Computed values

Compound; Symmetry; System; Functional; Remark; Result; measured
tetragonal CsAuBr3 perovskite; I4/mmm; electrons; HSE06+SOC; -; "S at carrier concentration 1e+18 cm⁻³ and T = 300 K -505 μV/K; S at carrier concentration 1e+19 cm⁻³ and T = 300 K -307 μV/K; S at carrier concentration 1e+20 cm⁻³ and T = 300 K -116 μV/K; S at carrier concentration 1e+21 cm⁻³ and T = 300 K -17 μV/K"; -
trigonal Rb2PtF6 (rubidium hexafluoroplatinate(IV)); P-3m1; at 300 K; r2SCAN meta-GGA; -; "frequency below which phonons contribute 50% of κ_L 45 cm-1; frequency below which phonons contribute 90% of κ_L 119 cm-1"; -
tetragonal Sr2Ag2TeSF2; P4mm; -; r2SCAN meta-GGA; -; "Fröhlich coupling constant α for electrons 1.73; binding energy of the electron polaron 47 meV; effective mass of the electron polaron 0.46 m_e; mean energy of the longitudinal polar phonons 27 meV"; -
Mg6Sn2Si; Immm; -; r2SCAN meta-GGA; -; "vibrational Helmholtz free energy at 50 K 34 meV atom⁻¹; vibrational Helmholtz free energy at 100 K 31 meV atom⁻¹; vibrational Helmholtz free energy at 200 K 15 meV atom⁻¹; vibrational Helmholtz free energy at 298 K -12 meV atom⁻¹; vibrational Helmholtz free energy at 600 K -137 meV atom⁻¹; vibrational Helmholtz free energy at 1000 K -362 meV atom⁻¹"; -
Ba2B2O5; P21/c; -; r2SCAN meta-GGA; -; "mean on-site interatomic force constant (IFC) for Ba 105 N/m; mean on-site interatomic force constant (IFC) for B 605 N/m; mean on-site interatomic force constant (IFC) for O 311 N/m"; -
orthorhombic AsPO5; P212121; -; r2SCAN meta-GGA; -; specific heat c at T = 300 K 0.585 J/(g K); -
rhombohedral CdIn4P4S; R3m; holes; HSE06+SOC; -; "S at carrier concentration 1e+18 cm⁻³ and T = 300 K 446 μV/K; S at carrier concentration 1e+19 cm⁻³ and T = 300 K 256 μV/K; S at carrier concentration 1e+20 cm⁻³ and T = 300 K 118 μV/K; S at carrier concentration 1e+21 cm⁻³ and T = 300 K 33 μV/K"; -
tetragonal TiNbO4; I41md; -; PBEsol+U; -; "largest longitudinal component of the piezoelectric stress tensor in any direction 1.12 C/m2; longitudinal d_max 6.2 pC/N; max. shear d coefficient 15.8 pC/N; magnitude of the hydrostatic piezoelectric strain constant 0.5 pC/N; maximum g_33 over all directions 8.1 mV m/N; highest electromechanical coupling constant K² (thickness mode) 0.5 %"; -
orthorhombic SrYCuSeS2; Cmcm; -; r2SCAN meta-GGA; -; mean energy of the longitudinal polar phonons 29 meV; -
brannerite-type CdV2O6; C2/m; at 300 K; r2SCAN meta-GGA; -; "median mean free path Λ of thermal energy carriers 5.5 nm; median heat-carrier speed 2.8 km s⁻¹; κ-weighted median phonon relaxation time 2.6 ps"; -
Ba3In2O6; I4/mmm; -; r2SCAN meta-GGA; -; average volume per atom 17.4 Å3/atom; volume 17.29 Å³/atom (diffraction)
rhombohedral HgZnSeS; R3m; electrons; r²SCAN+SOC; The undoped crystal's own electrons and holes change the coefficient by 10 μV/K or more up to 10¹⁸ per cm³ at 900 K, and the second set's often at heavier doping and lower temperature too. Those values hang on the gap, and on giving electrons and holes the same relaxation time. r2SCAN usually makes a gap too narrow. HSE06 gives these bands a gap of 1.18 eV; "S at carrier concentration 1e+18 cm⁻³ and T = 300 K -178 μV/K; S at carrier concentration 1e+19 cm⁻³ and T = 300 K -58 μV/K"; -
orthorhombic CsSr2Cl5; Immm; -; r²SCAN+rVV10; -; specific heat capacity at constant volume c_V (T = 298 K) 0.396 J/(g K); -
monoclinic Cu3GaAl2Se6; C2; holes; r²SCAN+SOC; The undoped crystal's own electrons and holes change the coefficient by 10 μV/K or more up to 10¹⁸ per cm³ at 900 K, and the second set's often at heavier doping and lower temperature too. Those values hang on the gap, and on giving electrons and holes the same relaxation time. r2SCAN usually makes a gap too narrow. HSE06 gives these bands a gap of 1.87 eV; "S at carrier concentration 1e+18 cm⁻³ and T = 900 K 707 μV/K; S at carrier concentration 1e+19 cm⁻³ and T = 900 K 532 μV/K; S at carrier concentration 1e+20 cm⁻³ and T = 900 K 338 μV/K; S at carrier concentration 1e+21 cm⁻³ and T = 900 K 164 μV/K"; -
monoclinic Y2Ag2Se3S; Cm; -; r2SCAN meta-GGA; -; "mean on-site interatomic force constant (IFC) for Ag 43 N/m; mean on-site interatomic force constant (IFC) for Y 104 N/m; mean on-site interatomic force constant (IFC) for Se 100 N/m; mean on-site interatomic force constant (IFC) for S 95 N/m"; -
AsSeS; P21; -; r²SCAN+rVV10 and r²SCAN; signs depend on the cell's orientation; "piezoelectric constant e34 0.03 C/m2; piezoelectric constant e36 -0.06 C/m2"; -